Calculations on Ba2ScO3F (I4mm, no. 107) with DFT-r2SCAN yield an electron band mass of 0.57 m_0.
Calculations on monoclinic PbCrO4 with DFT-HSE06 yield a calculated band gap E_g of 2.9 eV. Experiment gives it a band gap of 2.3 eV (monazite, monoclinic P21/n, optical absorption).
With DFT-r2SCAN, we obtain for AgAl3 (R-3m, no. 166) a nearest-neighbour Al–Al distance of 2.80 Å and a d_NN(Ag–Al) of 2.81 Å.
Calculations on Ni21Ga2B6 (Fm-3m) with DFT-r2SCAN yield a magnetization M of 0.1 μB per atom.
Calculations on La3Au4In2 (C2/m, no. 12) with DFT-r2SCAN yield an interband part of Im ε(ω) at a photon energy of 0.5 eV of 68, an interband part of Im ε(ω) at a photon energy of 0.75 eV of 51, an interband part of Im ε(ω) at a photon energy of 1 eV of 41, an interband part of Im ε(ω) at a photon energy of 1.25 eV of 28, an interband part of Im ε(ω) at a photon energy of 1.5 eV of 20 and an interband part of Im ε(ω) at a photon energy of 2 eV of 14.
With DFT-r2SCAN, we obtain for PrHoS3 (Cmcm, no. 63) a m_e* (DOS) of 0.56 m_0, an effective density of states in the conduction band at room temperature of 1.1e+19 cm^-3, an energy separation to the next conduction band of 0.81 eV, a m_h of 0.74 m_0, a hole DOS mass m_dh of 0.85 m_0 and a hole effective density of states (Nv) at room temperature of 2e+19 cm^-3.
Calculations on ScZnGa (P63mc, no. 186) with DFT-r2SCAN yield a d_NN(Zn–Ga) of 2.52 Å and a d_NN(Sc–Zn) of 2.81 Å.
With r²SCAN+U+rVV10, we obtain for Ag2CuPuCl8 (P-1) a volume per atom of 24 A^3/atom.